RhPt5 in Cmmm by HSE06 hybrid DFT -> Debye characteristic temperature from elastic data 165.9 K
Ca6Al2O in Fm-3m by SevenNet-l3i5 (machine-learned potential) -> lowest ω_opt(Γ) (< 0 if imaginary) -86.38 1/cm
ZrCr2Pd9 in P4/mmm by DFT-LDA -> total magnetic moment per atom 0.44 μ_B/atom
Zr2V2C3N in R-3m by HSE06 hybrid DFT -> elastic stiffness c33 523.6 GPa, elastic stiffness c44 207.3 GPa, isotropic Poisson ratio (VRH) 0.223, aggregate compressional wave velocity VP 9.043 km s⁻¹, shear sound speed (polycrystalline) 5.402 km s⁻¹, Debye characteristic temperature from elastic data 812.1 K
BaCu2O2 in I41/amd by evGW0@r²SCAN -> calculated min. direct gap 2.164 eV
Ag7Au in C2/m by r2SCAN meta-GGA -> cell volume per atom 17.3 Å3/atom
CS2 in P42/mnm, 1.5 GPa by rVV10 -> calculated min. direct gap 2.398 eV
AgCu3Se2 in C2/m by DFT (PBEsol) -> density of electronic states g(E) within roughly 0.4 eV on either side of the Fermi level 0.142 states/eV per atom
NbPtSe3Te in Cm by HSE06+D3(BJ) -> density of electronic states g(E) within roughly 0.2 eV on either side of the Fermi level 0.390 states/eV per atom
C7H5IO2 in P21, 1.5 GPa by vdW-DF (remark: doubtful) -> harmonic average of the effective mass of holes over crystal directions 1.492 m₀
Lu2Cu2SrPbTe6 in Amm2 by r2SCAN meta-GGA -> calculated Eg 0.99 eV
Nb3Cr2 in I4/mmm by optB88-vdW -> density of electronic states g(E) within roughly 0.2 eV on either side of the Fermi level 0.971 states/eV per atom
A15 Ta3Au, uniaxial ε_[110] = +2.4%, ε⊥ = 0 by EAM (force field) -> energy difference ΔE with respect to the unstrained lattice 8.195 meV atom⁻¹, stress along the uniaxial loading direction (positive for tension) 5.763 GPa
SnV2S6 in C2/m, spin-restricted by rev-vdW-DF2 -> cell volume per atom 19.2 Å3/atom
Pt3Ni5Ge3Si5 in Cm, 3 GPa by HISS -> calculated Eg 0.00 eV
Zn2GaBiO6 in R3 by DFT (PBEsol) -> K0 172 GPa
RuNi6Cu in P4/mmm by OFR2 -> density of electronic states g(E) within roughly 0.2 eV on either side of the Fermi level 1.412 states/eV per atom, degree of spin polarisation around EF -15.27 %, largest local magnetic moment (spin contribution) 0.742 Bohr magnetons
FePt2Ni in P4/mmm, applied [110]–[001] shear of +6.75% by HSE06 hybrid DFT (remark: doubtful: the cells may be in different spin or electronic states, so their differences needn't come from the stated change) -> total magnetic moment per atom 1.36 μ_B/atom
Mg4Pt2PdAu in R-3m by r²SCAN+rVV10+SOC -> cell volume per atom 15.8 Å3/atom
CoGaO3 in P63/mmc by r2SCAN meta-GGA -> formation energy per atom -1.57 eV per atom
Cu2GeS3 in Cm by r2SCAN meta-GGA -> calculated Eg 0.00 eV; vs measured: Cu2GeS3 (Cc): band gap 1.59 eV (exciton photoluminescence)
InGeSb in Cm, in the unit cell of InSnSb by DFT-LDA -> density of electronic states g(E) within roughly 0.4 eV on either side of the Fermi level 0.495 states/eV per atom
BaMgAg in P4/nmm by WC -> formation energy per atom -0.25 eV per atom
wurtzite CdSe, applied [0001]–[11-20] shear of +6.75% by bond-order (force field) -> energy difference ΔE with respect to the unstrained lattice 7.310 meV atom⁻¹, shear component of the stress tensor 1.290 GPa
Pb2GeHgTe4 in Cmmm by vdW-DF-C09 -> density of electronic states g(E) within roughly 0.2 eV on either side of the Fermi level 0.306 states/eV per atom
RuAg2Cu3 in P3m1, +2.4% biaxial strain parallel to (0001) by MACE-MPA-0 (machine-learned potential) -> cell volume per atom 14.9 Å3/atom
ZrRuSi in P21/m by HSE06 hybrid DFT -> density of electronic states g(E) within roughly 0.4 eV on either side of the Fermi level 0.387 states/eV per atom, energy difference ΔE with respect to the P-62m phase 65.27 meV atom⁻¹
Fe6GaCd in P4/mmm by PET-OMat-S (machine-learned potential) -> cell volume per atom 13.0 Å3/atom
FeS2 in Pnnm, in the unit cell of FeSe2 by DFT (PBEsol) -> calculated Eg 0.41 eV
Gd2Zn2Cu in C2/m by PBEsol+SOC -> total magnetic moment per atom 2.91 μ_B/atom
Ta3NiO8 in Cm by r²SCAN+rVV10 -> total magnetic moment per atom 0.17 μ_B/atom
CsCl-type VRu, under uniaxial strain of +2.4% in the [111] direction by CHGNet 0.3.0 (machine-learned potential) -> energy difference ΔE with respect to the unstrained lattice 1.632 meV atom⁻¹, stress along the uniaxial loading direction (positive for tension) 1.355 GPa